Calculated properties

β-HgS [F-43m] by WC (remark: doubtful: the pseudopotential, basis or grid may have caused an error; without LO-TO splitting) → top zone-centre optical mode 210 cm-1 [expt.: HgS (F-43m): highest zone-centre phonon = 177 cm⁻¹ (film, optical spectra)]
MoVFeAl [P4mm] by mBEEF (remark: doubtful) → N(E) within ~0.2 eV of E_F 0.632 states/eV per atom, Fermi-surface average of v_F 2.511 10⁵ m/s, spin polarisation of the electronic states near the Fermi level 4.02 %, maximum local spin moment 2.164 Bohr magnetons
TiMo2TaSi4 [Pmm2], +3% uniaxial strain parallel to [010] by hybrid DFT (HSE06) → calculated bandgap energy 0.00 eV
MgZn2S3 [P3m1] by DFT (PBEsol) → single-crystal elastic constant C13 43.78 GPa, single-crystal elastic constant C33 127.2 GPa, single-crystal elastic constant C44 20.85 GPa, ν_VRH 0.333, v_L (polycrystal) 5.558 km/s, transverse elastic wave velocity in the polycrystal 2.784 km/s
Na2GeN2 [I4/mmm], biaxially strained by -0.75% in the (100) plane by HSEsol → frequency of the lowest Γ-point optical mode (negative values denote imaginary frequencies) 89.43 cm-1
AlVO4 (aluminium orthovanadate) [C2/m] by DFT (r2SCAN) (remark: without LO-TO splitting) → top zone-centre optical mode 1008 cm-1
ordered Mg0.75Hg0.25S [P-43m], external pressure of 2 GPa by GAM → average volume per atom 23.2 Å^3/atom
Au2ZrAl [P4/mmm], at the lattice parameters of Au2AgAl by HISS → calculated bandgap energy 0.00 eV
Ni4Ag [R-3m], on the lattice of Pd4Ag by WC → N(E) within ~0.2 eV of E_F 1.831 states/eV per atom, spin polarisation of the electronic states near the Fermi level -79.76 %, maximum local spin moment 0.725 Bohr magnetons
In3Al2GaSb6 [P31m], biaxially strained by +0.75% in the (0001) plane by vdW-DF-cx → calculated bandgap energy 0.00 eV
BeHg3Te4 [I-42m] by PET-OMAD-S (machine-learned potential) → frequency of the lowest Γ-point optical mode (negative values denote imaginary frequencies) 21.14 cm-1
BaMgGa2Al [I-4m2] by MS2 → N(E) within ~0.2 eV of E_F 0.355 states/eV per atom
Cs2Y2CaMgSe6 [Amm2] by DFT (LDA) (remark: doubtful: it includes the strain energy of another functional's geometry) → formation energy from the elements -1.72 eV atom⁻¹
Mo2Pd5Ir [Amm2], +3.38% shear, axes [100] and [001] by DFT (r2SCAN) → N(E) within ~0.2 eV of E_F 0.725 states/eV per atom, elastic strain energy 3.906 meV/atom, shearing stress (τ) 2.526 GPa
TaW2C2 [Immm] by SevenNet-l3i5 (machine-learned potential) → compression modulus 291 GPa
ordered Sn0.4Si0.2Ge0.4 [R3m] by DFT (r2SCAN) → N(E) within ~0.2 eV of E_F 0.071 states/eV per atom
LiScAlBiO6 [R3] by r2SCAN+D3(BJ) → harmonic mean of the directional hole effective masses 3.463 m₀, highest phonon frequency at q = 0 for the cell used in the calculation 693.1 cm-1, mixing energy relative to LiSc2BiO6 and LiAl2BiO6 in the R3 structure 21.87 meV/atom
Ti10PbSi [C2/m] by DFT (LDA) (remark: doubtful: it includes the strain energy of another functional's geometry) → formation energy from the elements -0.16 eV atom⁻¹
RbScO2 [P63/mmc], -2% uniaxial strain along [1-100] by hybrid DFT (HSE06) → frequency of the lowest Γ-point optical mode (negative values denote imaginary frequencies) 67.85 cm-1
Cs2NaAuO [P4/mmm] by DFT (PBEsol) → single-crystal elastic constant C33 50.49 GPa, single-crystal elastic constant C44 9.26 GPa, ν_VRH 0.265, v_L (polycrystal) 2.538 km/s, transverse elastic wave velocity in the polycrystal 1.436 km/s, θ_D from elastic constants 151.3 K
Sn3S2Se4 [Cm] by HSE06+D3(BJ) → calculated bandgap energy 1.46 eV
HfZrTiN3 [P-3m1] by PET-OMAD-S (machine-learned potential) (remark: without LO-TO splitting) → top zone-centre optical mode 567 cm-1
Sc3NiCu2 [Cmmm] by DFT (PBEsol) (remark: without LO-TO splitting) → top zone-centre optical mode 241 cm-1
VAu7 [Fm-3m] by hybrid DFT (HSE06) → average volume per atom 17.6 Å^3/atom
double perovskite barium magnesium tungstate by DFT (LDA) → mean clamped-ion dielectric constant 4.598, long-wavelength refractive index n_∞ averaged over polarisation directions 2.144, extraordinary minus ordinary refractive index 0.000
RhAl (rhodium aluminide) [P2/m] by DFT (PBEsol) → room-temperature resistivity 19.7 uOhm cm
Ti3Bi [P6_3/mmc] by hybrid DFT (HSE06) → calculated bandgap energy 0.00 eV [expt.: Ti3Bi (phase not stated): band gap = 0 eV (a metal, no gap)]
Na4BaP2 [R-3m] by evGW@r2SCAN → calculated lowest direct band-gap energy E_dir 2.053 eV
ZrRh2Cu [Fm-3m] by DFT (r2SCAN) → calculated density 9.966 g/cm3, mean nearest-neighbor separation 2.692 Å, a 6.217 Å, Zr-site bond length averaged over the 8 nearest neighbours 2.692 Å
CdHgZn2Se4 [Amm2] by MVS → calculated bandgap energy 1.70 eV
CuTlSe2 [I-42d], on the lattice of CuInSe2 by PET-OMat-S (machine-learned potential) (remark: without LO-TO splitting) → top zone-centre optical mode 207 cm-1
Zr4Si4Se3S [I4mm] by PET-OMAD-S (machine-learned potential) → compression modulus 113 GPa